Relaxed structures from a DFT study of Bi on Ge's site in GeO2 (P42/mnm)

They can include metastable forms and reference structures, such as a clean host or a free molecule. Learned potentials proposed many of the starting structures, and made any amorphous part.

A periodic cell (BiGe77O156, atomic moments summing to 0.9 μB), relaxed in r2SCAN:
234
Lattice="0 13.235 2.8701 -13.235 0 2.8701 8.8233 4.4117 11.4803" pbc="T T T"
Bi 0.001 -0.001 0.001
O -5.267 0.862 1.43
O -0.862 5.267 1.43
Ge -2.239 2.239 1.465
O -0.928 0.929 1.669
O -7.477 1.354 2.869
O -3.116 1.383 2.898
O 1.366 1.368 2.884
O -11.747 1.489 2.871
O -10.11 3.126 2.87
O -5.755 3.066 2.869
O -1.384 3.115 2.898
Ge -8.797 4.438 2.87
Ge -4.417 4.417 2.873
Ge -0.004 4.422 2.877
O -7.468 5.767 2.87
O -3.066 5.755 2.869
O 1.349 5.765 2.872
O -5.767 7.468 2.87
O -1.354 7.477 2.868
Ge -4.438 8.797 2.87
Ge -0.008 8.828 2.869
O -3.125 10.11 2.87
O -1.489 11.747 2.869
O -9.669 0.871 4.317
Ge -6.619 2.211 4.306
Ge -2.218 2.218 4.318
Ge 2.204 2.205 4.318
Ge -10.965 2.272 4.331
O -12.366 3.568 4.32
O -7.946 3.572 4.314
O -3.564 3.564 4.309
O 0.857 3.559 4.31
O -9.666 5.291 4.313
O -5.277 5.277 4.302
O -0.852 5.288 4.311
Ge -11.026 6.619 4.307
Ge -6.618 6.618 4.31
Ge -2.21 6.62 4.306
Ge 2.205 6.622 4.306
O -3.572 7.946 4.313
O -7.961 7.96 4.303
O 0.86 7.971 4.3
O -9.671 9.67 4.314
O -5.291 9.666 4.313
O -0.87 9.669 4.317
Ge -6.62 11.025 4.307
Ge -2.271 10.966 4.33
O -3.568 12.366 4.319
O 0.927 12.307 4.541
O -5.757 3.064 5.739
O -1.352 3.072 5.747
O 3.067 3.063 5.742
Ge -8.808 4.431 5.746
Ge -4.415 4.416 5.73
Ge 0.001 4.418 5.742
O -7.475 5.769 5.744
O -3.064 5.757 5.739
O 1.347 5.765 5.739
O -10.169 7.482 5.743
O -5.769 7.475 5.744
O -1.351 7.479 5.741
O 3.061 7.482 5.741
Ge -8.81 8.809 5.742
Ge -4.43 8.808 5.746
Ge 0.002 8.817 5.746
O -11.917 10.216 5.739
O -7.482 10.169 5.743
O -10.216 11.917 5.739
O -5.765 11.886 5.742
Ge -8.828 13.244 5.74
Ge -4.422 13.239 5.747
O -10.148 3.089 5.768
O -3.088 10.148 5.767
O 1.382 10.121 5.766
O -1.368 11.87 5.753
Ge -0.001 13.237 5.844
Ge -6.619 2.205 7.171
Ge -2.206 2.206 7.175
O -7.957 3.562 7.178
O -3.553 3.552 7.157
O 0.862 3.558 7.174
O 5.269 3.556 7.171
O -9.678 5.281 7.179
O -5.274 5.275 7.157
O -0.854 5.274 7.176
O 3.539 5.263 7.169
Ge -6.62 6.62 7.179
Ge -2.205 6.619 7.171
Ge 2.205 6.618 7.175
O -7.964 7.964 7.18
O -3.562 7.957 7.178
O 0.851 7.951 7.182
O -9.673 9.674 7.167
O -5.28 9.679 7.179
O -0.856 9.681 7.18
O 3.558 9.677 7.184
Ge -10.998 10.997 7.203
Ge -6.622 11.03 7.177
Ge -2.205 11.032 7.188
Ge 2.215 11.019 7.185
O -7.972 12.375 7.17
O -3.559 12.378 7.18
O 0.864 12.37 7.235
O -5.287 14.087 7.181
O -0.867 14.101 7.234
O -5.757 3.062 8.596
O -1.339 3.06 8.604
O 3.066 3.061 8.609
Ge -8.825 4.413 8.609
Ge -4.41 4.411 8.568
Ge 0.006 4.413 8.608
Ge 4.405 4.414 8.604
O -7.483 5.765 8.605
O -3.062 5.757 8.596
O 1.353 5.759 8.611
O 5.71 5.793 8.584
O -5.765 7.483 8.605
O -1.35 7.478 8.608
O 3.07 7.473 8.61
Ge -8.824 8.824 8.614
Ge -4.412 8.826 8.609
Ge 0 8.821 8.612
Ge 4.412 8.823 8.606
O -7.483 10.174 8.611
O -3.062 10.169 8.612
O 1.353 10.164 8.615
O -10.122 11.854 8.636
O -5.765 11.888 8.609
O -1.35 11.89 8.624
O 3.071 11.882 8.615
Ge -8.817 13.233 8.616
Ge -4.418 13.234 8.612
Ge 4.413 13.234 8.611
O -7.479 14.586 8.611
O -3.073 14.587 8.617
O 1.345 14.585 8.624
Ge -0.002 13.236 8.652
O -3.545 3.545 9.986
O 0.875 3.559 10.039
O -5.276 5.277 9.986
O -0.853 5.269 10.041
Ge -6.627 6.628 10.035
Ge -2.207 6.615 10.033
Ge 2.21 6.617 10.044
Ge 6.586 6.649 10.018
O -7.97 7.97 10.037
O -3.556 7.966 10.041
O 0.868 7.968 10.042
O -5.263 9.696 10.039
O -0.85 9.689 10.043
O 3.552 9.682 10.041
Ge -6.618 11.029 10.045
Ge 2.208 11.027 10.041
O -3.558 12.373 10.044
O 5.266 12.366 10.042
O -9.681 14.091 10.05
O -5.274 14.089 10.047
O 3.545 14.085 10.043
Ge 2.207 15.441 10.05
O 3.56 5.272 10.05
O 5.261 7.973 10.054
Ge -2.207 11.028 10.05
O -7.952 12.384 10.052
O 0.862 12.372 10.063
O -0.859 14.095 10.063
Ge -4.411 4.41 11.375
Ge 0.01 4.408 11.474
Ge 4.416 4.403 11.481
O 5.804 5.73 11.481
O -3.044 5.777 11.468
O 1.353 5.761 11.478
O 7.505 7.431 11.481
O -5.793 7.525 11.455
O -1.324 7.499 11.453
O 3.07 7.478 11.478
Ge -4.414 8.83 11.475
Ge 0.018 8.838 11.475
Ge 4.398 8.837 11.479
O -7.473 10.165 11.48
O -3.061 10.168 11.479
O 1.357 10.172 11.477
O 5.757 10.165 11.478
O -5.759 11.882 11.481
O -1.348 11.89 11.482
O 3.062 11.878 11.477
Ge -4.413 13.229 11.479
Ge 0.003 13.231 11.49
Ge 4.396 13.216 11.475
O -7.479 14.584 11.478
O -3.061 14.575 11.474
O 1.345 14.583 11.481
O 5.736 14.558 11.452
O -5.339 5.338 12.681
O -0.844 5.281 12.902
Ge 2.208 6.621 12.914
Ge -2.141 6.681 12.891
O -3.542 7.978 12.904
O 0.879 7.981 12.907
O 5.259 7.976 12.907
O -5.272 9.675 12.921
O -0.84 9.701 12.907
O 3.549 9.687 12.918
Ge -6.617 11.025 12.914
Ge -2.202 11.027 12.915
Ge 2.206 11.029 12.911
Ge 6.614 11.028 12.913
O -3.56 12.359 12.909
O 0.865 12.37 12.918
O 5.254 12.356 12.907
O -5.269 14.088 12.91
O -0.848 14.083 12.911
O 3.534 14.075 12.907
O 7.954 14.079 12.901
Ge -6.616 15.442 12.902
Ge -2.194 15.429 12.903
Ge 2.207 15.436 12.915
Ge 6.553 15.375 12.889
O 5.257 16.776 12.903
O -5.761 11.882 14.349
Ge -4.408 13.225 14.343
Ge 0.005 13.23 14.348
O -3.028 14.531 14.323
O -5.778 16.279 14.337
O -1.296 16.263 14.323
Ge -4.404 8.819 14.351
O -3.058 10.17 14.352
O -1.346 11.892 14.351
O 1.343 14.58 14.351
O 3.065 16.293 14.352
O -3.484 16.718 15.55
O -3.55 12.38 15.79
Ge -2.172 15.408 15.756
O 0.855 16.785 15.791

A periodic cell (BiGe31O64, charge -1), relaxed in r2SCAN with forces of up to 0.30 eV/Å left:
96
Lattice="0 8.8233 -5.7402 8.8233 0 -5.7402 -8.8233 0 -5.7402" pbc="T T T"
O 0.949 7.867 -15.472
O -1.374 7.457 -14.332
O 0.854 3.55 -12.928
O -0.86 5.268 -12.905
Ge -2.205 6.621 -12.907
Ge 2.22 6.604 -12.91
O -3.561 7.964 -12.904
O 0.868 7.954 -12.862
O 5.273 7.969 -12.928
O 1.517 1.527 -11.482
O -1.327 3.025 -11.482
Ge 0.004 4.396 -11.482
O 1.363 5.736 -11.482
O -3.067 5.756 -11.482
O 7.297 7.311 -11.482
O -5.807 7.502 -11.482
O -1.352 7.476 -11.481
O 3.087 7.462 -11.482
Bi -8.807 8.811 -11.481
Ge 4.427 8.82 -11.482
O -3.556 3.556 -10.059
O -5.266 5.269 -10.061
O -0.86 5.268 -10.058
Ge -2.206 6.62 -10.057
Ge 2.22 6.604 -10.054
O -3.561 7.964 -10.06
O 0.869 7.954 -10.101
Ge -2.222 2.222 -10.012
Ge 2.263 2.268 -10.025
O 0.853 3.55 -10.036
O 5.266 3.558 -10.033
O 3.558 5.269 -10.034
Ge -6.599 6.599 -10.01
Ge 6.558 6.562 -10.024
O 5.273 7.969 -10.036
O -0.948 0.949 -9.749
O -3.137 1.395 -8.58
O 1.37 1.372 -8.593
O 5.686 1.395 -8.644
O -5.742 3.084 -8.641
O -1.396 3.138 -8.58
O 3.081 3.084 -8.583
O 7.429 3.137 -8.643
Ge -4.412 4.413 -8.614
Ge -0.001 4.413 -8.612
Ge 4.411 4.413 -8.61
O -7.425 5.682 -8.579
O -3.083 5.741 -8.64
O 1.399 5.681 -8.645
O 5.741 5.742 -8.583
O -5.685 7.428 -8.579
O 3.139 7.428 -8.644
O -1.374 7.456 -8.632
Ge -0.002 0.002 -8.518
O 0.949 7.866 -7.493
O -5.277 0.858 -7.188
O 3.557 0.862 -7.165
Ge -2.222 2.222 -7.17
Ge 2.203 2.205 -7.165
Ge 6.601 2.222 -7.211
Ge -6.56 2.268 -7.198
O -3.558 3.557 -7.19
O 0.858 3.559 -7.165
O 5.267 3.556 -7.164
O -5.265 5.268 -7.189
O -0.855 5.279 -7.188
O 3.558 5.268 -7.162
Ge -2.265 6.562 -7.199
Ge 2.224 6.599 -7.214
O -0.871 0.873 -7.123
Ge -4.431 0.007 -5.742
Ge -0.001 0.001 -5.742
O 5.799 1.327 -5.742
O -3.089 1.364 -5.742
O 1.348 1.351 -5.741
O -5.695 3.131 -5.742
O -1.364 3.09 -5.742
O 3.067 3.069 -5.742
Ge -4.411 4.414 -5.742
Ge -0.006 4.43 -5.742
Ge 4.413 4.41 -5.741
O -3.126 5.696 -5.741
O 1.325 5.802 -5.742
O -0.871 0.873 -4.361
O -5.277 0.857 -4.296
O 3.557 0.861 -4.318
Ge -2.222 2.223 -4.313
Ge 2.203 2.205 -4.317
O 0.858 3.559 -4.319
O -0.856 5.278 -4.296
Ge -0.003 0.002 -2.965
Ge -4.413 0.001 -2.872
Ge 4.411 0.001 -2.871
O 1.369 1.373 -2.889
Ge -0.001 4.413 -2.871
O -0.949 0.947 -1.734

A periodic cell (BiGe31O64, charge +1), relaxed in HSE06:
96
Lattice="0 8.8233 -5.7402 8.8233 0 -5.7402 -8.8233 0 -5.7402" pbc="T T T"
O 0.892 7.929 -15.641
O -1.362 7.465 -14.341
O 0.86 3.553 -12.921
O -0.854 5.26 -12.912
Ge -2.204 6.621 -12.906
Ge 2.219 6.605 -12.912
O -3.567 7.97 -12.911
O 0.861 7.963 -12.887
O 5.27 7.963 -12.921
O -1.331 3.025 -11.482
Ge 0.008 4.412 -11.482
O -3.062 5.762 -11.482
O 1.362 5.754 -11.482
O -5.801 7.495 -11.482
O -1.352 7.474 -11.482
O 3.069 7.463 -11.482
Ge 4.412 8.815 -11.482
O -3.566 3.565 -10.054
O -5.258 5.26 -10.054
O -0.854 5.259 -10.052
Ge -2.204 6.62 -10.058
Ge 2.219 6.605 -10.052
O -3.567 7.97 -10.052
O 0.861 7.963 -10.076
Ge -2.248 2.249 -10.03
Ge 2.253 2.255 -10.015
O 0.86 3.553 -10.042
O 5.261 3.562 -10.042
O 3.561 5.264 -10.043
Ge -6.576 6.576 -10.03
Ge 6.569 6.571 -10.016
O 5.27 7.963 -10.042
O -0.894 0.896 -9.902
O -3.08 1.369 -8.602
O 1.36 1.361 -8.601
O 5.743 1.369 -8.621
O -5.751 3.075 -8.636
O -1.37 3.082 -8.602
O 3.073 3.075 -8.588
O 7.454 3.082 -8.621
Ge -4.412 4.413 -8.606
Ge 0 4.413 -8.612
Ge 4.411 4.413 -8.617
O -7.454 5.743 -8.602
O 1.369 5.743 -8.621
O -3.074 5.75 -8.635
O 5.75 5.75 -8.588
O -5.744 7.456 -8.602
O -1.362 7.465 -8.623
O 3.079 7.456 -8.621
Ge -0.001 0.001 -8.518
O 0.892 7.929 -7.322
O -5.272 0.863 -7.181
O 3.565 0.855 -7.171
Ge -2.22 2.22 -7.171
Ge 2.203 2.204 -7.166
Ge 6.575 2.248 -7.194
Ge -6.57 2.255 -7.208
O -3.562 3.562 -7.181
O 0.853 3.566 -7.171
O 5.258 3.565 -7.169
O -5.262 5.264 -7.181
O -0.861 5.273 -7.181
O 3.565 5.26 -7.17
Ge -2.254 6.571 -7.208
Ge 2.247 6.576 -7.193
O -0.862 0.863 -7.147
Ge -4.413 0.01 -5.742
Ge 0 0.001 -5.742
O 5.799 1.332 -5.742
O -7.39 1.434 -5.742
O -3.071 1.363 -5.742
O 1.351 1.352 -5.742
O -5.74 3.086 -5.742
O -1.363 3.072 -5.742
O 3.061 3.063 -5.742
Ge -4.412 4.413 -5.742
Ge -0.01 4.413 -5.742
Ge 4.411 4.412 -5.742
O -3.084 5.739 -5.742
O 1.331 5.799 -5.742
O -1.435 7.392 -5.742
O -5.272 0.863 -4.302
O -0.862 0.863 -4.336
O 3.565 0.855 -4.312
Ge -2.22 2.221 -4.312
Ge 2.203 2.205 -4.317
O 0.853 3.566 -4.312
O -0.861 5.273 -4.302
Ge -0.001 0.001 -2.964
Ge -4.412 0.001 -2.872
Ge 4.411 0.001 -2.872
O 1.36 1.361 -2.882
Ge 0 4.413 -2.872
O -0.895 0.895 -1.582
Bi 0 0.001 -0.002

A periodic cell (BiGe31O64, net moment 1 μB), relaxed in HSE06:
96
Lattice="0 8.8233 -5.7402 8.8233 0 -5.7402 -8.8233 0 -5.7402" pbc="T T T"
O 0.918 7.904 -15.558
O -1.371 7.455 -14.337
O 0.857 3.555 -12.924
O -0.856 5.259 -12.908
Ge -2.204 6.621 -12.907
Ge 2.221 6.603 -12.91
O -3.567 7.968 -12.908
O 0.861 7.962 -12.875
O 5.268 7.966 -12.924
O -1.327 3.018 -11.482
Ge 0.006 4.405 -11.482
O 1.364 5.749 -11.482
O -3.063 5.761 -11.482
O -5.808 7.499 -11.482
O -1.355 7.471 -11.482
O 3.074 7.46 -11.482
Ge 4.419 8.818 -11.482
O -3.562 3.562 -10.057
O -5.263 5.264 -10.057
O -0.857 5.258 -10.055
Ge -2.205 6.621 -10.056
Ge 2.221 6.603 -10.053
O -3.567 7.968 -10.055
O 0.861 7.962 -10.089
Ge -2.232 2.233 -10.019
Ge 2.26 2.262 -10.023
O 0.857 3.555 -10.039
O 5.262 3.562 -10.037
O 3.561 5.264 -10.037
Ge -6.592 6.592 -10.019
Ge 6.562 6.564 -10.023
O 5.268 7.966 -10.039
O -0.919 0.92 -9.82
O -3.104 1.382 -8.59
O 1.37 1.371 -8.596
O 5.719 1.382 -8.633
O -5.747 3.079 -8.636
O -1.382 3.105 -8.59
O 3.076 3.079 -8.588
O 7.442 3.105 -8.633
Ge -4.412 4.413 -8.61
Ge -0.001 4.413 -8.612
Ge 4.411 4.413 -8.614
O -7.442 5.72 -8.59
O -3.077 5.747 -8.636
O 1.381 5.72 -8.633
O 5.746 5.747 -8.588
O -5.721 7.443 -8.59
O 3.103 7.443 -8.633
O -1.371 7.455 -8.627
Ge -0.001 0.001 -8.517
O 0.918 7.904 -7.405
O -5.269 0.859 -7.184
O 3.566 0.857 -7.168
Ge -2.222 2.223 -7.17
Ge 2.203 2.205 -7.167
Ge 6.591 2.233 -7.204
Ge -6.563 2.262 -7.201
O -3.562 3.562 -7.186
O 0.855 3.567 -7.168
O 5.262 3.562 -7.166
O -5.263 5.264 -7.186
O -0.858 5.27 -7.184
O 3.561 5.264 -7.167
Ge -2.261 6.564 -7.201
Ge 2.232 6.592 -7.205
O -0.863 0.864 -7.135
Ge -4.42 0.008 -5.742
Ge -0.001 0.001 -5.742
O 5.806 1.327 -5.742
O -3.076 1.365 -5.742
O 1.354 1.355 -5.742
O -7.339 1.486 -5.742
O -5.713 3.112 -5.742
O -1.365 3.076 -5.742
O 3.062 3.064 -5.742
Ge -4.412 4.413 -5.742
Ge -0.007 4.421 -5.742
Ge 4.411 4.412 -5.742
O -3.111 5.713 -5.742
O 1.325 5.807 -5.742
O -1.486 7.341 -5.742
O -5.269 0.859 -4.3
O -0.863 0.864 -4.349
O 3.566 0.857 -4.315
Ge -2.222 2.223 -4.313
Ge 2.203 2.205 -4.316
O 0.855 3.567 -4.315
O -0.858 5.27 -4.3
Ge -0.001 0.001 -2.966
Ge -4.412 0.001 -2.872
Ge 4.411 0.001 -2.872
O 1.37 1.371 -2.887
Ge -0.001 4.413 -2.872
O -0.92 0.92 -1.664
Bi 0.001 0 -0.002

A periodic cell (BiGe31O64, charge -1), relaxed in HSE06:
96
Lattice="0 8.8233 -5.7402 8.8233 0 -5.7402 -8.8233 0 -5.7402" pbc="T T T"
O 0.963 7.854 -15.409
Ge 0.001 4.414 -14.347
O -1.39 7.455 -14.326
O 0.852 3.563 -12.921
O -0.856 5.264 -12.903
Ge -2.206 6.62 -12.903
Ge 2.222 6.602 -12.902
O -3.574 7.964 -12.896
O 0.859 7.963 -12.852
O 5.259 7.971 -12.921
O 1.488 1.559 -11.476
O -1.329 3.024 -11.476
Ge -4.394 4.394 -11.476
Ge 0 4.398 -11.476
O 1.367 5.743 -11.476
O -3.06 5.755 -11.476
O 7.267 7.339 -11.476
O -5.826 7.509 -11.476
O -1.363 7.471 -11.476
O 3.08 7.458 -11.476
Bi -8.709 8.712 -11.476
Ge 0.003 8.82 -11.476
O -5.257 5.259 -10.059
O -3.574 7.965 -10.056
O 0.86 7.963 -10.101
Ge -2.196 2.196 -10.011
Ge 2.258 2.275 -10.023
O -3.549 3.549 -10.048
O 0.852 3.563 -10.031
O 5.269 3.555 -10.025
O -0.856 5.263 -10.049
O 3.567 5.259 -10.031
Ge -6.59 6.59 -9.992
Ge -2.206 6.62 -10.05
Ge 2.222 6.602 -10.05
Ge 6.55 6.567 -10.023
O 5.259 7.971 -10.031
O -0.914 0.915 -9.801
Ge -4.414 0 -8.606
Ge 4.409 0 -8.607
O -3.109 1.378 -8.577
O 1.37 1.388 -8.586
O 5.715 1.378 -8.635
O -5.744 3.081 -8.629
O -1.378 3.11 -8.578
O 3.08 3.081 -8.583
O 7.446 3.109 -8.635
Ge -4.406 4.407 -8.607
Ge 0.001 4.414 -8.606
Ge 4.417 4.407 -8.606
O -7.412 5.676 -8.568
O -3.079 5.743 -8.629
O 1.412 5.676 -8.644
O 5.744 5.743 -8.584
O -5.678 7.415 -8.569
O 3.145 7.415 -8.643
O -1.39 7.455 -8.627
Ge -0.009 0.009 -8.513
O 0.963 7.854 -7.544
O -5.276 0.856 -7.18
O 3.561 0.857 -7.163
Ge -2.222 2.222 -7.166
Ge 2.203 2.205 -7.163
Ge 6.628 2.196 -7.201
Ge -6.565 2.275 -7.189
O 5.274 3.549 -7.164
O -3.555 3.555 -7.188
O 0.858 3.572 -7.157
O -5.256 5.259 -7.182
O -0.853 5.277 -7.18
O 3.567 5.258 -7.154
Ge -2.273 6.567 -7.189
Ge 2.233 6.589 -7.22
O -0.864 0.865 -7.119
Ge -4.428 0.008 -5.736
Ge 4.425 0 -5.736
O 5.8 1.329 -5.736
O -3.08 1.365 -5.736
O 1.354 1.362 -5.736
O -5.684 3.127 -5.736
O -1.366 3.081 -5.736
O 3.067 3.061 -5.736
Ge -4.408 4.41 -5.736
Ge -0.007 4.428 -5.736
O -3.123 5.685 -5.736
O 1.317 5.823 -5.736
O -0.864 0.865 -4.353
O -5.276 0.856 -4.293
O 3.561 0.858 -4.309
Ge -2.222 2.223 -4.306
Ge 2.203 2.205 -4.309
O 0.858 3.572 -4.315
O -0.854 5.277 -4.293
Ge -0.008 0.009 -2.959
O 1.37 1.388 -2.885
O -0.915 0.915 -1.671

A periodic cell (BiGe31O64, charge +1), relaxed in DD-RSH-CAM:
96
Lattice="0 8.8233 -5.7402 8.8233 0 -5.7402 -8.8233 0 -5.7402" pbc="T T T"
O 0.888 7.934 -15.645
O -1.365 7.461 -14.341
O 0.858 3.557 -12.92
O -0.85 5.256 -12.912
Ge -2.205 6.62 -12.906
Ge 2.219 6.605 -12.911
O -3.57 7.974 -12.912
O 0.856 7.967 -12.888
O 5.266 7.965 -12.921
O -1.338 3.026 -11.482
Ge 0.009 4.413 -11.482
O -3.059 5.765 -11.482
O 1.364 5.758 -11.482
O -5.8 7.488 -11.482
O -1.356 7.47 -11.482
O 3.065 7.46 -11.482
Ge 4.41 8.815 -11.482
O -3.568 3.568 -10.053
O -5.256 5.257 -10.053
O -0.85 5.256 -10.052
Ge -2.205 6.62 -10.058
Ge 2.219 6.605 -10.052
O -3.569 7.974 -10.052
O 0.857 7.967 -10.076
Ge -2.249 2.249 -10.03
Ge 2.253 2.255 -10.016
O 0.859 3.557 -10.043
O 5.259 3.565 -10.043
O 3.564 5.261 -10.043
Ge -6.575 6.576 -10.029
Ge 6.57 6.571 -10.016
O 5.266 7.965 -10.043
O -0.889 0.891 -9.906
O -3.076 1.372 -8.603
O 1.364 1.365 -8.601
O 5.747 1.372 -8.621
O -5.754 3.072 -8.634
O -1.372 3.077 -8.603
O 3.07 3.072 -8.59
O 7.452 3.077 -8.621
Ge -4.412 4.413 -8.605
Ge 0 4.413 -8.612
Ge 4.411 4.413 -8.618
O -7.452 5.748 -8.603
O 1.371 5.748 -8.621
O -3.071 5.753 -8.634
O 5.753 5.753 -8.59
O -5.749 7.454 -8.603
O -1.365 7.461 -8.623
O 3.075 7.454 -8.621
Ge -0.001 0.001 -8.518
O 0.888 7.934 -7.318
O -5.267 0.861 -7.181
O 3.568 0.852 -7.172
Ge -2.22 2.221 -7.171
Ge 2.204 2.205 -7.166
Ge 6.574 2.249 -7.194
Ge -6.571 2.255 -7.207
O -3.565 3.565 -7.181
O 0.849 3.569 -7.172
O 5.255 3.568 -7.17
O -5.26 5.261 -7.181
O -0.859 5.269 -7.181
O 3.568 5.257 -7.17
Ge -2.254 6.571 -7.207
Ge 2.248 6.575 -7.194
O -0.858 0.859 -7.148
Ge -4.411 0.011 -5.742
Ge 0 0.001 -5.742
O 5.798 1.338 -5.742
O -7.39 1.435 -5.742
O -3.066 1.366 -5.742
O 1.355 1.356 -5.742
O -5.742 3.083 -5.742
O -1.366 3.068 -5.742
O 3.058 3.06 -5.742
Ge -4.412 4.413 -5.742
Ge -0.01 4.412 -5.742
Ge 4.411 4.412 -5.742
O -3.082 5.742 -5.742
O 1.337 5.799 -5.741
O -1.435 7.391 -5.742
O -5.267 0.861 -4.303
O -0.858 0.859 -4.336
O 3.568 0.852 -4.311
Ge -2.22 2.221 -4.312
Ge 2.204 2.205 -4.317
O 0.849 3.569 -4.311
O -0.859 5.269 -4.303
Ge -0.001 0.001 -2.964
Ge -4.412 0.001 -2.872
Ge 4.411 0.001 -2.872
O 1.363 1.365 -2.882
Ge 0 4.413 -2.872
O -0.89 0.89 -1.578
Bi 0 0.001 -0.002

A periodic cell (BiGe31O64, net moment 1 μB), relaxed in DD-RSH-CAM:
96
Lattice="0 8.8233 -5.7402 8.8233 0 -5.7402 -8.8233 0 -5.7402" pbc="T T T"
O 0.914 7.908 -15.558
O -1.376 7.45 -14.335
O 0.856 3.561 -12.923
O -0.853 5.255 -12.909
Ge -2.205 6.62 -12.907
Ge 2.221 6.602 -12.91
O -3.571 7.971 -12.909
O 0.857 7.966 -12.874
O 5.262 7.967 -12.923
O -1.332 3.018 -11.482
Ge 0.006 4.406 -11.482
O -3.061 5.764 -11.482
O 1.367 5.754 -11.482
O -5.808 7.494 -11.482
O -1.359 7.466 -11.482
O 3.07 7.458 -11.482
Ge 4.417 8.818 -11.482
O -3.564 3.564 -10.056
O -5.26 5.261 -10.056
O -0.854 5.255 -10.055
Ge -2.206 6.62 -10.056
Ge 2.221 6.602 -10.053
O -3.571 7.971 -10.055
O 0.857 7.966 -10.089
Ge -2.232 2.232 -10.018
Ge 2.261 2.263 -10.024
O 0.856 3.561 -10.04
O 5.259 3.564 -10.037
O 3.563 5.261 -10.037
Ge -6.592 6.593 -10.017
Ge 6.561 6.562 -10.024
O 5.262 7.967 -10.04
O -0.915 0.916 -9.819
O -3.098 1.382 -8.59
O 1.374 1.376 -8.595
O 5.725 1.382 -8.633
O -5.749 3.076 -8.634
O -1.383 3.099 -8.59
O 3.074 3.076 -8.59
O 7.441 3.099 -8.633
Ge -4.412 4.413 -8.609
Ge -0.001 4.413 -8.612
Ge 4.411 4.413 -8.614
O -7.442 5.726 -8.59
O -3.075 5.749 -8.634
O 1.382 5.726 -8.634
O 5.748 5.749 -8.59
O -5.727 7.443 -8.59
O -1.376 7.45 -8.629
O 3.097 7.443 -8.633
Ge -0.001 0.001 -8.515
O 0.914 7.908 -7.406
O -5.264 0.858 -7.183
O 3.569 0.854 -7.169
Ge -2.223 2.223 -7.17
Ge 2.204 2.206 -7.167
Ge 6.592 2.232 -7.206
Ge -6.562 2.263 -7.2
O -3.564 3.564 -7.187
O 0.852 3.571 -7.169
O 5.259 3.564 -7.167
O -5.26 5.261 -7.187
O -0.857 5.265 -7.183
O 3.563 5.261 -7.167
Ge -2.263 6.562 -7.2
Ge 2.231 6.593 -7.206
O -0.858 0.859 -7.134
Ge -4.419 0.008 -5.742
Ge -0.001 0.001 -5.742
O 5.806 1.332 -5.742
O -3.071 1.368 -5.742
O 1.358 1.359 -5.742
O -7.335 1.49 -5.742
O -5.713 3.113 -5.742
O -1.368 3.072 -5.742
O 3.059 3.061 -5.742
Ge -4.412 4.413 -5.742
Ge -0.007 4.419 -5.742
Ge 4.411 4.412 -5.742
O -3.112 5.713 -5.742
O 1.331 5.808 -5.741
O -1.49 7.336 -5.742
O -5.264 0.858 -4.3
O -0.858 0.859 -4.349
O 3.569 0.854 -4.315
Ge -2.223 2.223 -4.313
Ge 2.204 2.206 -4.316
O 0.852 3.571 -4.314
O -0.857 5.265 -4.3
Ge -0.001 0.001 -2.968
Ge -4.412 0.001 -2.872
Ge 4.411 0.001 -2.872
O 1.374 1.376 -2.888
Ge -0.001 4.413 -2.872
O -0.916 0.916 -1.664
Bi 0 0 -0.002

A periodic cell (BiGe31O64, charge -1), relaxed in DD-RSH-CAM with forces of up to 0.16 eV/Å left:
96
Lattice="0 8.8233 -5.7402 8.8233 0 -5.7402 -8.8233 0 -5.7402" pbc="T T T"
O 0.957 7.862 -15.415
Ge 0.002 4.414 -14.347
O -1.394 7.447 -14.324
Ge -4.413 8.822 -14.346
Ge 4.41 8.822 -14.347
O 0.854 3.569 -12.92
O -0.855 5.256 -12.903
Ge -2.206 6.618 -12.903
Ge 2.224 6.6 -12.901
O -3.577 7.966 -12.898
O 5.254 7.97 -12.92
O 0.856 7.967 -12.849
O 1.506 1.563 -11.476
O -1.329 3.017 -11.476
Ge -4.398 4.399 -11.476
Ge 0.001 4.399 -11.476
O 1.37 5.747 -11.476
O -3.058 5.758 -11.476
O 7.263 7.32 -11.476
O -5.825 7.505 -11.476
O -1.367 7.463 -11.476
O 3.076 7.455 -11.476
Bi -8.728 8.731 -11.475
Ge 0.004 8.819 -11.476
O -5.258 5.259 -10.055
Ge 2.224 6.6 -10.052
O -3.577 7.967 -10.055
O 0.856 7.967 -10.104
Ge -2.196 2.196 -10.007
Ge 2.263 2.278 -10.023
O -3.554 3.554 -10.049
O 0.853 3.569 -10.032
O 5.267 3.557 -10.024
O -0.855 5.256 -10.049
O 3.57 5.256 -10.03
Ge -6.595 6.595 -9.991
Ge -2.206 6.618 -10.049
Ge 6.547 6.561 -10.022
O 5.254 7.97 -10.032
O -0.916 0.917 -9.783
O -3.103 1.378 -8.576
O 1.379 1.393 -8.584
O 5.721 1.379 -8.636
O -5.744 3.081 -8.628
O -1.379 3.104 -8.576
O 3.079 3.08 -8.584
O 7.445 3.103 -8.636
Ge -4.406 4.407 -8.607
Ge 0.002 4.414 -8.606
Ge 4.417 4.407 -8.606
O -7.417 5.688 -8.568
O -3.079 5.744 -8.628
O 1.407 5.688 -8.645
O 5.744 5.744 -8.584
O -5.69 7.419 -8.568
O -1.395 7.447 -8.629
O 3.133 7.419 -8.644
Ge -0.005 0.005 -8.508
O 0.957 7.862 -7.538
O -5.266 0.856 -7.179
O 3.568 0.856 -7.163
Ge -2.223 2.223 -7.164
Ge 2.206 2.206 -7.162
Ge 6.627 2.196 -7.205
Ge -6.56 2.279 -7.19
O -3.557 3.557 -7.189
O 0.857 3.576 -7.158
O 5.269 3.554 -7.163
O -5.254 5.256 -7.183
O -0.854 5.268 -7.179
O 3.566 5.259 -7.157
Ge -2.277 6.561 -7.19
Ge 2.228 6.595 -7.221
O -0.858 0.859 -7.118
Ge -4.425 0.007 -5.736
Ge 4.425 -0.001 -5.736
O 5.806 1.329 -5.736
O -3.073 1.367 -5.736
O 1.361 1.367 -5.736
O -5.681 3.131 -5.736
O -1.367 3.075 -5.736
O 3.065 3.059 -5.736
Ge -4.408 4.41 -5.736
Ge -0.006 4.425 -5.736
O -3.128 5.682 -5.736
O 1.32 5.823 -5.736
O -0.858 0.859 -4.354
O -5.266 0.856 -4.293
O 3.568 0.856 -4.309
Ge -2.223 2.223 -4.308
Ge 2.206 2.206 -4.309
O 0.856 3.576 -4.314
O -0.854 5.267 -4.293
Ge -0.005 0.005 -2.965
O 1.378 1.393 -2.888
O -0.916 0.916 -1.689
